MgPb2SnS4 (C2/m), at 3 GPa / DFT-PBEsol / volume per atom 22.2 Å3/atom
ordered Cs0.5Na0.5C (#59) / DFT (LDA) / volume per atom 21.2 Å3/atom
In3S2 (#12) / DFT-PBEsol / volume per atom 23.8 Å3/atom
LuCaSeS (#160) / PET-MAD-S 1.6 (machine-learned potential) / volume per atom 22.4 Å3/atom
BAl4As4Sb (#119) / LAK / volume per atom 22.9 Å3/atom
In5GaAs2Bi4 (#5) / PET-OMAD-S (machine-learned potential) / volume per atom 33.3 Å3/atom
Zn2Mg2STe3 (#25) / r2SCAN-L / volume per atom 28.1 Å3/atom
germanium disulfide (#137) / PET-OMat-S+D3(BJ) (machine-learned potential) / volume per atom 21.6 Å3/atom [expt.: GeS2 (I-42d): volume = 22.88 Å³/atom (diffraction)]